DFT results

Q: What does r²SCAN give for Li₂Ca₄O₅ (P3̄m1)?
A: The volume is 12.3 Å³/atom.

Task: estimate the r²SCAN result for barium gallate (P6₃22).
Answer: volume 15.9 Å³/atom

Task: estimate the r²SCAN result for aluminum diboride (P6/mmm).
Answer: volume 8.4 Å³/atom

Task: estimate the r²SCAN result for calcium fluoroberyllate (P6₂22).
Answer: volume 14.2 Å³/atom

Task: estimate the r2SCAN+D4 result for Zr₂BBr₂ (R3̄m).
Answer: volume 21.3 Å³/atom

Task: estimate the r2SCAN+rVV10 result for KScTe₂ (R3̄m).
Answer: volume 31.9 Å³/atom

Task: estimate the r²SCAN result for NdRhIr₂B₂ (Cmmm).
Answer: volume 13.6 Å³/atom

Task: estimate the r2SCAN+rVV10 result for K₄Ru₄Zn₂As₅ (I4/mmm).
Answer: volume 21.2 Å³/atom

Q: What does r2SCAN+rVV10 give for SnP (I4mm)?
A: The volume is 22.1 Å³/atom.

In experiments on HgIn2Se4 (I-4), the volume is 28.00 Å³/atom (diffraction).
Q: What does HSE06+D3 give for defect chalcopyrite mercury indium selenide?
A: The volume is 27.5 Å³/atom.

Task: estimate the r²SCAN result for LaErAl₄ (P3̄m1).
Answer: volume 21.0 Å³/atom

When CaAu2 (Imma) is measured, the volume is 21.88 Å³/atom (diffraction).
Task: estimate the PBE result for CaAu₂ (Imma).
Answer: volume 23.0 Å³/atom